{"formula": "rhombohedral ordered AlAs0.5Sb0.5", "sg": "R3m, no. 160", "xc": "DFT (PBEsol)", "harmonic mean of the directional hole effective masses [m0]": 0.191, "G_VRH [GPa]": 32.86, "modulus of elasticity (Hill average) [GPa]": 83.52, "C11 [GPa]": 109.4, "C12 [GPa]": 37.85}
{"formula": "Sc2AsSe", "sg": "P63/mmc", "xc": "PET-OMat-S (machine-learned potential)", "lowest zone-center optical phonon frequency (negative if imaginary) [cm⁻¹]": 81.31}
{"formula": "Mg3ZnO4", "sg": "Pmm2", "xc": "DFT (PBEsol)", "lowest zone-center optical phonon frequency (negative if imaginary) [cm⁻¹]": 90.79, "isotropic average of the lattice thermal conductivity tensor at room temperature [W/m·K]": 25.04, "directionally averaged lattice thermal conductivity at room temperature without isotope scattering [W/m·K]": 25.86}
{"formula": "hexagonal LaCuSb", "sg": "P-6m2, no. 187", "case": "cell parameters taken from LaPtSb", "xc": "DFT (r2SCAN)", "basal-plane ρλ [10⁻¹⁶ Ω m²]": 18.23, "ρλ product along [001] [10⁻¹⁶ Ω m²]": 17.01}
{"formula": "tetragonal Ag2CdO4", "sg": "I4_1/a, no. 88", "xc": "DFT (r2SCAN)", "remark": "without LO-TO splitting", "highest optical phonon frequency at Γ [cm⁻¹]": 612}
{"formula": "rhombohedral ScY2AlN4", "sg": "R-3m, no. 166", "xc": "OFR2", "harmonic mean of the directional hole effective masses [m0]": 0.422}
{"formula": "SrAgSeCl", "sg": "P4/nmm", "xc": "DFT (PBEsol)", "remark": "without LO-TO splitting", "highest optical phonon frequency at Γ [cm⁻¹]": 255}
{"formula": "monoclinic Hf3SnS8", "sg": "P2, no. 3", "xc": "GW (G₀W₀@HSE06)", "calculated energy gap [eV]": 1.2}
{"formula": "rhombohedral MnTiF6", "sg": "R-3, no. 148", "case": "cell parameters taken from MnNiF6", "xc": "DFT (PBEsol)", "lowest zone-center optical phonon frequency (negative if imaginary) [cm⁻¹]": 124.1}
{"formula": "cubic Ni3RhSi8", "sg": "Pm-3m, no. 221", "xc": "DFT-LDA", "density of electronic states g(E) within roughly 0.4 eV on either side of the Fermi level [states/eV per atom]": 0.201}
{"formula": "orthorhombic IrAgCu2Al4", "sg": "Cmm2, no. 35", "xc": "PET-OMat-S (machine-learned potential)", "remark": "without LO-TO splitting", "highest optical phonon frequency at Γ [cm⁻¹]": 388}
{"formula": "MoWOF8", "sg": "Cm", "xc": "vdW-DF-C09", "remark": "doubtful: the cells may be in different spin or electronic states, so their differences needn't come from the stated change", "formation energy from the elements [eV/atom]": -2.6}
{"formula": "tetragonal LiMn2GaO4", "sg": "I-42m, no. 121", "xc": "DFT (r2SCAN)", "remark": "not the ground state", "atomic volume [Å^3/atom]": 12}
{"formula": "HfRe", "sg": "Pm-3m", "xc": "hybrid DFT (HSE06)", "calculated energy gap [eV]": 0.0}
{"formula": "CoGa", "sg": "R-3m", "xc": "DFT (PBEsol)", "atomic volume [Å^3/atom]": 11, "observed": "CoGa (Pm-3m): volume = 11.92 Å³/atom (diffraction)"}
{"formula": "tetragonal ScNi2Si2", "sg": "I4/mmm, no. 139", "xc": "DFT (PBEsol)", "density of electronic states g(E) within roughly 0.2 eV on either side of the Fermi level [states/eV per atom]": 0.707}
{"formula": "Cr4NiGaS8", "sg": "F-43m", "xc": "DFT (r2SCAN)", "remark": "doubtful: the run may have ended in a false, metastable or unconverged electronic or spin state", "density of electronic states g(E) within roughly 0.4 eV on either side of the Fermi level [states/eV per atom]": 0.266, "spin polarisation of the electronic states near the Fermi level [%]": -82.33}
{"formula": "Nb4InC2P", "sg": "P-6m2", "xc": "DFT (PBEsol)", "remark": "without LO-TO splitting", "highest optical phonon frequency at Γ [cm⁻¹]": 636}
{"formula": "orthorhombic Sr2MgSb2", "sg": "Cmc2_1, no. 36", "xc": "DFT (r2SCAN)", "average high-frequency dielectric constant": 8.281, "zero-frequency electronic refractive index (directional average)": 2.878}
{"formula": "rhombohedral AgInS2", "sg": "R-3m, no. 166", "xc": "WC", "remark": "doubtful: it includes the strain energy of another functional's geometry", "formation energy from the elements [eV/atom]": -0.4}
{"formula": "monoclinic MoGaO3", "sg": "P2_1/m, no. 11", "xc": "DFT (r2SCAN)", "remark": "not the ground state", "average distance from Ga to its 5 nearest neighbors [Å]": 1.942}
{"formula": "tetragonal PbSi3", "sg": "P-4m2, no. 115", "case": "cell parameters taken from SnSi3", "xc": "DFT-LDA", "density of electronic states g(E) within roughly 0.2 eV on either side of the Fermi level [states/eV per atom]": 0.061}
{"formula": "tetragonal Cs2NaAsBr2Cl4", "sg": "I4/mmm, no. 139", "xc": "DFT (r2SCAN)", "remark": "doubtful: the cell and its end members may not have kept one structure", "alloy formation enthalpy from the Fm-3m parent compounds Cs2NaAsBr6 and Cs2NaAsCl6 [meV/atom]": 5.784}
{"formula": "YZnSi", "sg": "I41md", "xc": "SevenNet-l3i5 (machine-learned potential)", "remark": "without LO-TO splitting", "highest optical phonon frequency at Γ [cm⁻¹]": 345}
{"formula": "orthorhombic BaPb2F6", "sg": "Immm, no. 71", "xc": "DFT (PBEsol)", "remark": "without LO-TO splitting", "highest optical phonon frequency at Γ [cm⁻¹]": 311}
{"formula": "NiAs-type AlAs", "sg": "P6_3/mmc, no. 194", "xc": "AM05", "density of electronic states g(E) within roughly 0.2 eV on either side of the Fermi level [states/eV per atom]": 0.212, "⟨vF⟩ [10⁵ m/s]": 6.397}
{"formula": "tetragonal ordered In0.8Al0.2Sb", "sg": "I-4, no. 82", "xc": "PET-OMat-S (machine-learned potential)", "C44 [GPa]": 26.17, "Voigt-Reuss-Hill Poisson ratio ν_VRH": 0.290, "empirically predicted hardness HV [GPa]": 2.873, "polycrystalline longitudinal sound velocity [km/s]": 3.525, "vt (polycrystal) [km/s]": 1.918, "Debye temperature from elastic wave velocities [K]": 194.5}
{"formula": "cubic Mg2PtCu", "sg": "Fm-3m, no. 225", "xc": "WC", "density of electronic states g(E) within roughly 0.2 eV on either side of the Fermi level [states/eV per atom]": 0.312, "⟨vF⟩ [10⁵ m/s]": 10.23}
{"formula": "Be5Hf", "sg": "P6/mmm", "xc": "DFT-LDA", "formation energy from the elements [eV/atom]": -0.2}
{"formula": "hexagonal Zr4CuSnC2", "sg": "P-6m2, no. 187", "xc": "hybrid DFT (HSE06)", "remark": "doubtful: it includes the strain energy of another functional's geometry", "formation energy from the elements [eV/atom]": -0.7}
{"formula": "AlB2-type MoB2", "xc": "DFT (r2SCAN)", "density of electronic states g(E) within roughly 0.2 eV on either side of the Fermi level [states/eV per atom]": 0.479, "⟨vF⟩ [10⁵ m/s]": 6.576}
{"formula": "W5Mo3", "sg": "P-4m2", "xc": "DFT (PBEsol)", "formation energy from the elements [eV/atom]": 0.1}